Simulation summary

CsNaHgS2 (space group I-4m2)
functional: HSE
E_form: -0.88 eV per atom

AuGaTe2 (space group P1)
functional: SevenNet-0+D3(BJ) (machine-learned potential)
E_form: -0.19 eV per atom

inverse Heusler Fe2CoSi, +0.75% equibiaxial strain in (001)
functional: DFT-LDA
net magnetic moment μ: 1.17 μB/atom
lab value: unstrained Fe2CoSi (inverse Heusler Xa (Hg2CuTi type), F-43m): saturation moment per atom = 1.248 μB

Sn5S2Te3 (space group Cm)
functional: DFT-LDA
lowest zone-center optical phonon frequency (negative if imaginary): 34.59 cm-1